DFT results

r2SCAN+rVV10 gives LuHTe in #62 a formation energy from the elements of -1.13 eV/atom. DFT-r2SCAN predicts that FeCuSrS3 in #63 has an average volume per atom of 19.0 Å3/atom. DD-r2SCANH with spin-orbit coupling gives elpasolite BiNaCs2F6 a calculated band-gap energy of 7.60 eV. r2SCAN+U gives Al7Ni3Yb6O24 in #220 a ρ of 6.90 g cm⁻³ and a formation energy with respect to competing phases of 45 meV/atom. r2SCAN+rVV10 gives CuLuBaSe3 in #63 an average volume per atom of 24.7 Å3/atom. DFT-PBE gives Zn3NiLa2 in #8 a ρ of 6.91 g cm⁻³, a formation energy with respect to competing phases of 28 meV/atom, an E_coh of 3.11 eV/atom and a DOS(EF) of 0.66 per eV per atom. DFT-r2SCAN predicts that MgCaBa in #107 has a formation energy from the elements of -0.03 eV/atom. vdW-DF-cx predicts that copper niobium selenide (Cu3NbSe4) in #111 has a formation energy from the elements of -0.39 eV/atom. r2SCAN+rVV10 gives PaOF3 in #9 a formation energy from the elements of -4.02 eV/atom. HSEsol gives BiCaCs in #62 a net magnetic moment μ of 0.00 μB/atom. DFT-r2SCAN gives Cu4Mn7O16 in P2/m a ρ of 5.40 g cm⁻³ and an E_coh of 4.77 eV/atom. DFT-r2SCAN gives RhYTe in #216 a ρ of 7.72 g cm⁻³, a formation energy with respect to competing phases of -33 meV/atom and an E_coh of 5.18 eV/atom. G0W0 from r2SCAN (with r2SCAN's spin-orbit coupling added) gives La4O5Se2 in #12 a calculated G0W0+SOC direct band gap of 2.34 eV and a calculated energy difference between the lowest direct and fundamental quasiparticle gaps (G₀W₀ including spin–orbit coupling) of 0.13 eV. r2SCAN+U+rVV10 gives iron(III) hydroxide (Fe(OH)3) in #7 a net magnetic moment μ of 0.00 μB/atom. Experiment gives EuSe2 (I4/mcm) a saturation moment per atom of 2.333 μB (tetragonal, single crystal, in a saturating field, 2 K, isothermal magnetisation). r2SCAN+rVV10 gives europium diselenide (EuSe2) in #140 (remark: the magnetic order is undecided) a maximum magnetic moment on an individual atom of 6.79 μ_B, a spontaneous magnetization of 1.06 T, a Fermi-level spin polarization magnitude of 82 % and an energy of the lowest non-ferromagnetic order relative to the ferromagnetic state of 1 meV per magnetic atom. In experiments on AgCaP (P-62m), the volume is 19.93 Å³/atom (diffraction). DFT-r2SCAN gives AgCaP in #189 an average volume per atom of 19.9 Å3/atom.